Crystal & Symmetry & System & Theory & Volume [Å³ per atom] & observed \\
\hline
tellurobismuthite (Bi$_{2}$Te$_{3}$) & - & - & SevenNet-l3i5+D3(BJ) (machine-learned potential) & 34 & volume = 33.87 Å³/atom (diffraction) \\
antifluorite Mg$_{2}$Si & - & under biaxial strain of +2% in the (111) plane & SevenNet-0 (machine-learned potential) & 22 & unstrained Mg2Si (Fm-3m): volume = 21.34 Å³/atom (diffraction) \\
InAl3Sb2P2 & P3m1 & +1% uniaxial strain along [1-100] & PBEsol & 26 & - \\
orthorhombic GaInSb$_{2}$ & Pmm2 & - & HSE12s+SOC & 26 & - \\
monoclinic Br$_{2}$Cd$_{3}$ClSb & Pm & - & r2SCAN & 38 & - \\
rhombohedral LaMg$_{2}$NbO$_{6}$ & R3 & - & r2SCAN & 12 & - \\
tetragonal MnO$_{6}$SnSr$_{2}$ & I4/m & under biaxial strain of +1.2% in the (001) plane & r2SCAN+rVV10 & 12 & - \\
cubic MnRhSiTi & F$\bar{4}$3m & - & SCAN & 12 & - \\
tetragonal ClILi$_{2}$ & I$\bar{4}$2d & under biaxial strain of +3% in the (001) plane & r2SCAN & 27 & - \\
RuIrO4 & Cmmm & - & HSE06 & 10 & - \\
trigonal F$_{6}$LiRu & P312 & under biaxial strain of +2.4% in the (0001) plane & r2SCAN & 12 & - \\
hexagonal B$_{2}$Ir$_{3}$Sr & P6/mmm & - & MACE-MPA-0 (machine-learned potential) & 14 & - \\
orthorhombic Mg$_{3}$O$_{5}$Sr$_{2}$ & Immm & +1.6% [001] uniaxial strain & r2SCAN & 13 & - \\
orthorhombic Ga$_{2}$Y & Cmcm & - & PBEsol & 21 & Ga2Y (P6/mmm): volume = 21.10 Å³/atom (diffraction) \\
monoclinic Hg$_{2}$LiSSe$_{3}$Tl & Cm & - & r2SCAN & 27 & - \\
rhombohedral AsIn$_{7}$N$_{2}$P$_{4}$ & R3m & - & PBEsol & 23 & - \\
CaScCo2Pb2 & P-3m1 & - & r2SCAN & 21 & - \\
tetragonal K$_{2}$Po & I4/mmm & - & LDA & 45 & - \\
tetragonal AsCu$_{2}$PSi$_{2}$Ti$_{2}$ & P4mm & - & r2SCAN & 14 & - \\
monoclinic Ge$_{2}$Mg$_{2}$PSb$_{3}$ & C2 & - & PBEsol+D3(BJ) & 28 & - \\
monoclinic Ge$_{4}$O$_{9}$Zn & C2 & - & r2SCAN & 11 & - \\
orthorhombic NbNi$_{2}$ & Immm & - & r2SCAN & 13 & - \\
orthorhombic CaCuIn$_{2}$ & Cmcm & under 1 GPa & HSE06 & 22 & CaCuIn2 (Cmcm) at ambient pressure: volume = 22.09 Å³/atom (diffraction) \\
CsCl-type FeSi & - & - & PBEsol & 10 & - \\